First-principles data

DFT-PBE predicts that an isolated sheet of WNbS<sub>2</sub>Te<sub>2</sub> has an average nearest-neighbour interatomic distance of 2.539 angstrom, a thickness excluding van der Waals radii of 3.384 angstrom, a unit cell dimension a of 3.463 angstrom, a b lattice parameter of 6.006 angstrom and a mean distance d<sub>avg</sub> of the 6 nearest atoms from the Nb site of 2.634 angstrom.
DFT (r2SCAN) predicts that Li<sub>4</sub>Nb<sub>3</sub>Mn<sub>3</sub>Te<sub>2</sub>O<sub>16</sub> (#8) (uniaxially strained by +2.4% along [010]) (remark: not the ground state) has an electron band mass of 2.33 m_e.
DFT (r2SCAN) gives GeSc<sub>2</sub>Se<sub>2</sub>Te<sub>2</sub> (#119) ((001) plane strained biaxially by -1.6%) an out-of-plane strain normal to (001) of 0.371 %.
SevenNet-0 (machine-learned potential) gives Co10Pd5Ni (Pm) a bulk modulus B of 168 GPa.
PBEsol+U predicts that rutile WO2 (P42/mnm) has a Fermi-level density of states of 0.221 states/eV per atom.
DFT-PBEsol predicts that PrBi2O4I (P4/mmm) (+0.5% uniaxial strain along [100]) has a density of electronic states g(E) within roughly 0.2 eV on either side of the Fermi level of 1.049 states/eV per atom, a spin polarisation of the electronic states near the Fermi level of 96.99 %, a largest atomic spin magnetic moment of 1.794 μB, a ΔE vs. the undeformed cell of 0.173 meV per atom and a uniaxial stress (tension positive) of 0.555 GPa.
DFT-PBEsol predicts that rutile nickelous fluoride (#136) ((001) plane strained biaxially by +2.4%) has a largest atomic spin magnetic moment of 1.615 μB, a ΔE vs. the undeformed cell of 5.640 meV per atom and an average in-plane normal stress (+ tensile, − compressive) of 3.828 GPa. As measured, unstrained NiF2 (rutile, P42/mnm) has an ordered moment of 2 μB (for Ni).
WC predicts that disilver selenide (#64) has a density of electronic states g(E) within roughly 0.4 eV on either side of the Fermi level of 0.110 states/eV per atom.
DFT-PBEsol gives Zn<sub>5</sub>Se<sub>3</sub>Te<sub>2</sub> (#44) (uniaxially strained by -1% along [001]) an atomic volume of 24 Å³/atom.
HSE06+D3(BJ) predicts that Hg<sub>3</sub>S<sub>2</sub>Se (#5) has a calculated lowest direct bandgap of 1.595 eV.
HSE06@PBE gives Cd<sub>2</sub>ZnSe<sub>3</sub> (#119) a calculated lowest direct bandgap of 1.528 eV. As measured, Cd2ZnSe3 (alloy, P63mc) has a band gap of 1.99 eV (295 K, photoluminescence).
MS2 predicts that indium orthoarsenate (#152) (remark: doubtful) has a m<sub>h</sub>* (harmonic average over directions) of 5.052 m_e.